| crystal | symmetry | system | theory | remark | result | lab value |
|---|---|---|---|---|---|---|
| Hg9Cd9Zn2Te4S16 | P2 | - | r²SCAN+rVV10 | - | net magnetization 0.0 μB per atom | - |
| EuIn16Ga18GeAs36 | No. 6 | - | HSE06 | - | computed E_g 0.3 eV | - |
| Mn3Zn2N | No. 213 | - | r2SCAN | - | density 7.19 g/cm3; energy above the lowest-energy combination of other phases 30 meV atom⁻¹; energy of cohesion 3.19 eV per atom; D(E_F) 0.45 per eV per atom | - |
| SiS2 | P42/nmc | - | HSE06 | - | computed smallest valence-to-conduction band separation at the same k-point 3.09 eV | - |
| Zr2B3H | No. 166 | - | r2SCAN | - | average volume per atom 10 Å^3/atom | - |
| YAgBr4 | No. 65 | (3 1 1) surface plane | r2SCAN | perhaps lowered by a distortion | surface energy per unit area 0.2 J m-2 | - |
| SrY2Al2Ge2Te3 | No. 160 | - | r2SCAN | - | B_0 28 GPa | - |
| Y3CuSiSe7 | P63 | (10-11) surface | r2SCAN | may be polar | surface energy per unit area 0.7 J m-2 | - |
| TlInCl2 | No. 225 | - | r²SCAN+rVV10 | with spin-orbit coupling | energy above the lowest-energy combination of other phases 51 meV atom⁻¹ | - |
| Co16MoO6(TeO4)(TeO6)3(TeO3)3 | No. 1 | - | r²SCAN+U+rVV10 | - | maximum on-site magnetic moment 2.62 μ_B; spontaneous magnetization 0.19 T; FM stabilisation energy against the most favourable competing order -9 meV per magnetic atom | - |
| rhombohedral GeSe | R3m | - | HSE06 | - | computed E_g 0.5 eV | GeSe (Pnma): band gap 1.0 eV (single crystal, optical absorption) |
| Nb10Co2Pt3 | No. 31 | - | r2SCAN | - | B_0 210 GPa | - |
| Bi3Co3O11 | Pn-3 | - | r2SCAN | - | shear modulus G 79 GPa; modulus of elasticity in tension 205 GPa | - |
| NaTaN2 | No. 59 | - | RPA on RPBE's orbitals, for r²SCAN+rVV10's lowest face | - | RPA surface energy 0.74 J m-2 | - |
| Li2CdSnS4 | No. 31 | - | r2SCAN | - | average volume per atom 23 Å^3/atom | volume 22.48 Å³/atom (296 K, diffraction) |
| brannerite-type ZnV2O6 | C2/m | - | r²SCAN+U+rVV10 | - | net magnetization 0.0 μB per atom | - |
| KVTeO6 | P-31c | (0001) surface | r2SCAN | may be polar | surface energy per unit area 0.8 J m-2 | - |
| Mg8Hg3TcTe12 | No. 1 | - | r²SCANh | - | average volume per atom 34 Å^3/atom | - |
| PdMo13S26 | No. 2 | (0001) surface plane | r²SCAN+rVV10 | - | surface energy per unit area 0.2 J m-2 | - |
| Lu5Pd4Pt5ZnSn4 | No. 82 | - | r2SCAN | - | net magnetization 0.0 μB per atom | - |
| Tl2AlF5 | P4/mmm | - | r2SCAN | - | density 6.06 g/cm3; energy above the lowest-energy combination of other phases 12 meV atom⁻¹; energy of cohesion 4.44 eV per atom | - |
| LiCu4Mg5(SO4)5F5 | P-1 | - | r2SCAN | - | shear modulus G 33 GPa; modulus of elasticity in tension 84 GPa | - |
| Ni16Ge15Te | No. 6 | - | r2SCAN | - | E_f -0.2 eV per atom | - |
| ScVO3 | No. 73 | neutral vacancy on the scandium sublattice (v_{Sc}) | r2SCAN | - | vacancy-induced change in total magnetic moment -3 μ_B | - |
| Ta2Co2AlGe | No. 115 | (1 1 1) surface plane | r2SCAN | - | WF 4.2 eV | - |
| Bi3SnTa3WO16 | P-1 | (100) surface | the study of adsorption in HSE06+D4 (starting from r²SCAN's structures) | - | OH adsorption energy (HSE06+D4) 1.61 eV | - |
| MgTe6O13 | No. 148 | - | r2SCAN | - | density 5.76 g/cm3; energy above the lowest-energy combination of other phases 1 meV atom⁻¹; energy of cohesion 3.89 eV per atom | - |
| Sr8MgAl3Nb4O24 | No. 221 | - | r2SCAN | - | E_f -3.2 eV per atom | - |
| BaNiSi | No. 198 | - | r2SCAN | - | average volume per atom 23 Å^3/atom | - |
| OsPd11Au4Sn16 | C2/m | (100) surface | r2SCAN | - | surface energy per unit area 0.9 J m-2 | - |
| Rb3GdMgHfO6 | P-6c2 | - | PBEsol, at the ground state's structure | - | predicted Ce³⁺ 5d level position below the host CBM 0.55 eV | - |
| Cu2NS4 | No. 12 | compare: mixture | BEEF-vdW against the same mixture relaxed again | relaxed again to a volume 9% larger than its try's | formation energy from competing phases (BEEF-vdW) 55 meV atom⁻¹ | - |